Calculated properties

| Compound | Symmetry | Theory | Cell volume per atom [Å³ per atom] | measured |
|---|---|---|---|---|
| chalcopyrite AgInSe2 | I-42d | vdW-DF-cx | 27.7 | volume 27.27 Å³/atom (diffraction) |
| AgNbO3 | Pbcm | r²SCAN+rVV10 | 12.1 | volume 12.15 Å³/atom (292 K, diffraction) |
| Ba(IO$_{3}$)$_{2}$·H$_{2}$O | C2/c | optB86b-vdW | 14.7 | volume 14.91 Å³/atom (diffraction) |
| hexagonal FeGe | P6/mmm | RPBE | 14.8 | FeGe (P213): volume 12.89 Å³/atom (diffraction) |
| Ag5SbS4 | Cmc21 | r²SCAN+D3 | 20.5 | volume 20.87 Å³/atom (diffraction) |
| Co$_{2}$MnGe | Fm$\bar{3}$m | HSE06 | 12.7 | - |
| GdFeO3 | Pnma | RPBE | 12.1 | volume 11.50 Å³/atom (diffraction) |
| L21 Pd$_{2}$TiIn | - | PBE | 16.8 | - |